GGA-PBEsol run on Hf2Nb2TaC5 (R3m) finished: calculated electronic band gap = 0.0 eV
HSEsol run on ordered Sc0.5Al0.5N (R-3m, No. 166) finished: calculated electronic band gap = 1.5 eV
PBE0@PBE run on ordered In0.5Al0.5Sb (Cm, No. 8) finished: calculated electronic band gap = 1.7 eV
GW (G0W0@PBE) run on ordered GaAs0.25P0.75 (P-43m, No. 215) finished: calculated electronic band gap = 1.8 eV; vs experiment: GaAs0.25P0.75 (alloy, F-43m): band gap 2.12 eV (300 K, indirect, single-crystal epitaxial film, optical measurement)
HSE06@PBE run on matlockite-type BiOBr finished: calculated electronic band gap = 3.1 eV; vs experiment: band gap 2.7 eV (matlockite, indirect, approximate value)
r2SCAN+rVV10 run on HgBrI (P-4m2, No. 115) finished: calculated electronic band gap = 1.1 eV; vs experiment: HgBrI (alloy, Cmc21): band gap 2.7 eV (approximate absorption edge from UV-vis diffuse reflectance)
GFN1-xTB (tight binding) run on TiMoS4 (P-6m2) (remark: doubtful: it relaxed to a cell whose proportions differ from the given one's by over 8%) finished: calculated electronic band gap = 0.2 eV
PBE0@PBE run on PbCaTe2 (P4/mmm, No. 123), +2.4% biaxial (001) strain at constant perpendicular cell length finished: calculated electronic band gap = 2.1 eV